Task: estimate the MACE-MPA-0 (machine-learned potential) result for SrLi3AuSb2 (space group R3m, no. 160).
Answer: shear modulus (Hill average) 18.45 GPa, Young's modulus (Hill average) 48.38 GPa, elastic constant C11 84.15 GPa, elastic constant C12 24.78 GPa, elastic constant C13 19.35 GPa and elastic constant C33 88.99 GPa

Experiment gives ZrO2 (P21/c) a volume of 11.88 Å³/atom (diffraction).
Task: estimate the rigid-ion Morse (force field) result for monoclinic ZrO2 (space group P21/c, no. 14).
Answer: volume 11.8 Å³ per atom

Q: What does r2SCAN+D3(BJ) give for a free-standing 2D crystal of Al2SeS?
A: The electron affinity is 3.87 eV.

Task: estimate the DFT (r2SCAN) result for Sn7C (space group P-43m, no. 215).
Answer: volume 29.7 Å³ per atom

Task: estimate the PET-OMat-S (machine-learned potential) result for MnCd2Al (space group Fm-3m, no. 225).
Answer: formation energy 0.26 eV per atom

Q: What does rev-vdW-DF2 give for Mo2SSe3 (space group Pmn21) (-1.6% biaxial strain in the (001) plane) (remark: doubtful)?
A: The electron effective mass is 0.51 electron masses.

Q: What does LAK give for Ba2TiSnO6 (space group P4/mmm, no. 123) (keeping the Sr2TiSnO6 lattice) (remark: doubtful)?
A: The hole mass (harmonic mean over directions) is 1.293 m_e.

Q: What does DFT (PBEsol) give for FeCo2NiB4 (space group Pm) (+2% uniaxial strain along [010])?
A: The volume is 7.6 Å³ per atom.